crystal & space group & system & experiment & method & remark & result \\
\hline
La4AsTe7 & P-4m2 & neutral Te interstitial, 24-atom cell, from the pure elements & - & r²SCAN-L & doubtful: it includes the strain energy of another functional's geometry & energy of formation 3.51 eV \\
Y8GeP3Te4 & No. 166 & neutral Y self-interstitial, 32-atom cell, from the pure elements & - & r2SCAN & - & energy of formation 4.46 eV \\
L12 TiAl3 & - & Cu incorporated on the Ti sublattice, 1 in 8 & - & r2SCAN & - & lattice parameter a 3.952 angstrom; mean distance between the dopant and its 12 nearest neighbours 2.763 angstrom; ΔV/V (per-atom volumes) -0.338 % \\
PtS & No. 84 & Ca incorporated on the Pt sublattice (site 3 of 3), 12.5% Ca & undoped PtS (P42/mmc): optical gap = 1.4 eV (at an unstated temperature, by diffuse reflectance) & PBEsol+SOC & - & calculated widest DOS gap near the Fermi level E_F 0.454 eV; calculated energy gap between occupied and unoccupied states 0.454 eV \\
ZrTa2NbN4 & P4mm & Sn substituting for Zr, 1 in 4 & - & PBEsol & - & density of electronic states g(E) within roughly 0.4 eV on either side of the Fermi level 0.373 states/eV per atom \\
V5RhSi2 & No. 115 & neutral vanadium vacancy (site 1 of 2), 32-atom cell, from the pure elements & - & PBEsol & - & energy of formation 2.39 eV \\
AuTeH & No. 2 & I incorporated on the Te sublattice, 1 in 12 & - & rVV10 & - & density of electronic states g(E) within roughly 0.4 eV on either side of the Fermi level 0.147 states/eV per atom \\
NbAu2Zn3 & No. 123 & - & - & r2SCAN & - & E_form -0.17 eV atom⁻¹ \\
TiMo2 & No. 227 & - & - & HSE06 & - & density of electronic states g(E) within roughly 0.4 eV on either side of the Fermi level 0.429 states/eV per atom \\
Nb3Ru5B2 & P4/mbm & neutral O interstitial, 40-atom cell & - & HSE06 & - & density of electronic states g(E) within roughly 0.4 eV on either side of the Fermi level 0.170 states/eV per atom \\
Ti4CoAl3 & Cm & Pt substituting for Co, 1 in 5 & - & HSE06 & - & density of electronic states g(E) within roughly 0.4 eV on either side of the Fermi level 0.541 states/eV per atom \\
SnSi6C & P1 & neutral Si-on-C antisite, 32-atom cell, from the pure elements & - & PBEsol & - & energy of formation -0.71 eV \\
Cs2CaCd2S4 & No. 12 & (010)-oriented surface, 4.2 Å film & - & r2SCAN & - & electron affinity χ 2.26 eV \\
YAgSn & - & (10-10) surface slab, about 8 Å thick, with Cd for the outermost Ag & - & r2SCAN & - & electron work function 4.64 eV \\
open-framework Si (Si24) & - & substitutional Co (site 1 of 3), 1 in 60 & - & r²SCAN+rVV10 & - & total spin magnetic moment of the cell 1 μB; maximum site-projected spin moment 0.954 μB \\
Tl2MnSnTe4 & No. 121 & - & - & PBEsol & not the ground state & maximum site-projected spin moment 4.261 μB \\
Ge3SiC4 & No. 8 & - & - & PBEsol & - & calculated energy gap between occupied and unoccupied states 0.046 eV \\
Ni2AuGa & No. 123 & neutral Au vacancy, 32-atom cell & - & optB88-vdW & - & density of electronic states g(E) within roughly 0.4 eV on either side of the Fermi level 0.763 states/eV per atom \\
La2PtPd2 & No. 71 & (010)-oriented surface, 13.3 Å film & - & r²SCAN+SOC & - & electron work function 3.45 eV \\
BaPdIn & No. 189 & (10-10)-oriented surface, 20.1 Å film & - & HISS & - & density of electronic states g(E) within roughly 0.2 eV on either side of the Fermi level 0.407 states/eV per atom \\
In6GaSb7 & No. 1 & neutral O interstitial, 28-atom cell, from the pure elements & - & r²SCAN+rVV10 & doubtful: it includes the strain energy of another functional's geometry & energy of formation -1.68 eV \\
CdSnGe2O6 & C2/c & (001) surface, 7.9 Å film & - & HISS & - & ionization potential 6.11 eV \\
TaNb2CN2 & P-6m2 & O substituting for N (next to 3 Nb and 3 Ta), 1 in 16 & - & r2SCAN & - & lattice parameter a 3.005 angstrom; lattice parameter c 16.62 angstrom; mean distance between the dopant and its 6 nearest neighbours 2.264 angstrom; ΔV/V (per-atom volumes) 0.198 % \\
VMoMnFeAl & R3m & - & - & PBEsol & - & frequency of the lowest Γ-point optical mode (negative values denote imaginary frequencies) 236.7 1/cm \\